First-principles data

Compound; Symmetry; System; Functional; Remark; Result; expt.
WMoO6; Pmc2_1; atomically thin sheet, 1 monolayer; r2SCAN+rVV10; doubtful; electron affinity χ 7.51 eV; -
C40 VSi2; P6_422; (0001) surface, 8.5 Å slab; r2SCAN; doubtful: it includes the strain energy of another functional's geometry; γ_surf 2.11 J/m^2; -
NbPS; Immm; (001) surface, 18.0 Å slab; PBE; -; γ_surf 1.16 J/m^2; -
NiIn2; I4/mcm; (101) surface, 10.5 Å slab; PBE; -; "mean nearest-neighbour (NN) spacing 2.646 Å; vertical distance between the film's topmost and bottommost nuclei 9.189 Å; minimum nearest-neighbour distance 2.580 Å"; -
CsInO2; P6_3/mmc; V_In (q = 0) center, supercell of 32 atoms; r2SCAN+D3(BJ); -; "net spin magnetization integrated over the cell 3 μB; largest atomic spin magnetic moment 0.425 μB"; -
GaAl4P4As; R3m; (11-20) surface, 3.9 Å slab; LDA; -; calculated E_g 2.08 eV; -
Pt3SSe5; Cm; atomically thin sheet, 1 monolayer; r2SCAN+rVV10; doubtful; E_vac − E_VBM 5.95 eV; -
w-BN; P6_3mc; V_B (q = 0) center, in-plane strain: +2.4% biaxial, plane: (0001), cell size: 48 atoms, μ_B at the B-rich limit; SevenNet-l3i5+D3(BJ) (machine-learned potential); -; energy of formation 8.00 eV; -
W2MoS3Se3; Cm; atomically thin sheet, 1 monolayer; LDA; -; calculated minimum direct band gap 1.817 eV; -
Ta2O5; Pmmn; -; MACE-MPA-0 (machine-learned potential); doubtful; mean atomic volume 14.2 Å³ per atom; Ta2O5 (Pmmm): volume = 12.73 Å³/atom (diffraction)
beta-MgCl2; P-3m1; neutral Cl vacancy, 27-atom cell, Mg-rich; PBE+D3(BJ); -; energy of formation 1.65 eV; -
WMoTe4; Cm; atomically thin sheet, 3L; vdW-DF2; doubtful; electron affinity χ 4.13 eV; -
rock salt MgSe; -; (001) surface, 8.2 Å slab; SCAN; -; electron affinity χ 3.16 eV; -
RhCo; P6_3/mmc; (10-10) surface, 6.9 Å slab; PBE; -; work function Φ 4.86 eV; -
W3MoGeSi7; Pmm2; V_Si (q = 0) center (site 4 of 5), supercell size: 24 atoms, reference: pure elements; LAK; doubtful: it includes the strain energy of another functional's geometry; energy of formation 2.69 eV; -
Hf2SnS3Se3; -; atomically thin sheet; LAK; -; electron affinity χ 5.21 eV; -
TiRu2; I41/amd; -; PET-MAD-S 1.6 (machine-learned potential); -; second-order elastic constant C44 84.30 GPa; -
TaMo; Cmmm; (010) surface, 11.7 Å slab; PBE; -; "mean nearest-neighbour (NN) spacing 2.748 Å; vertical distance between the film's topmost and bottommost nuclei 9.318 Å; minimum nearest-neighbour distance 2.720 Å"; -
C15 HfZn2; Fd-3m; Au_Zn center, 1/16 substitution; r2SCAN; -; density of states within about 0.4 eV of the Fermi energy 0.842 states/eV per atom; -
TiTaCN; R3m; (11-20) surface, 7.7 Å slab; r2SCAN; doubtful; density of states within about 0.2 eV of the Fermi energy 0.367 states/eV per atom; -
TaNbSe8; P422; (110) surface, 12.5 Å film; PBEsol; -; "mean nearest-neighbour (NN) spacing 2.485 Å; vertical distance between the film's topmost and bottommost nuclei 12.07 Å; minimum nearest-neighbour distance 2.345 Å"; -
Sn3GeO8; Pmmm; V_O (q = 0) center (site 3 of 4), supercell size: 24 atoms, reference: pure elements; vdW-DF-C09; -; energy of formation 3.99 eV; -
rock-salt LaTe; Fm-3m; Br substituting for Te, 1 in 16; SevenNet-l3i5 (machine-learned potential); -; substitution energy E_sub 0.43 eV; -
IrPt2PdSi4; Pm; V_Pd (q = 0) center, 32-atom supercell, +2% in-plane biaxial strain, (001)-oriented in the ordered crystal's frame; LDA; -; density of states within about 0.4 eV of the Fermi energy 0.260 states/eV per atom; -
Bi2S3; R-3m; atomically thin sheet, 1 monolayer; rev-vdW-DF2; -; electron affinity χ 5.50 eV; -
BeZnSTe; R3m; (11-20) surface, 5.9 Å slab; HSE06@PBE; -; calculated E_g 2.21 eV; -
In2GaAlN4; I-4; Cd_Ga center, 1/4 substitution; PBE+D3(BJ); doubtful; "net spin magnetization integrated over the cell 0.334 μB; largest atomic spin magnetic moment 0.092 μB"; -
Nb4C2PS; P-6m2; O_C center, doped at 1 in 8, biaxially strained by +2.4% in the (0001) plane; r2SCAN; -; substitution energy E_sub -1.04 eV; -
GaAlN2; Cm; Ga_Al (q = 0) center (site 2 of 3), supercell of 36 atoms; PBE0@PBE; -; "calculated widest band gap in the vicinity of the Fermi level 4.870 eV; calculated gap between the highest occupied and lowest unoccupied levels 4.870 eV"; -
zinc blende HgTe; -; (110) surface, 11.5 Å slab; PBE; doubtful: it includes the strain energy of another functional's geometry; γ_surf 0.11 J/m^2; -
YScTa2O8; P2; -; PBEsol; doubtful; directional harmonic mean hole mass ⟨1/m_h*⟩⁻¹ 2.747 m0; -
CdCl2-type NiI2; R-3m; sheet, 4 layers; PBE+D3(BJ); not the ground state; largest atomic spin magnetic moment 1.229 μB; -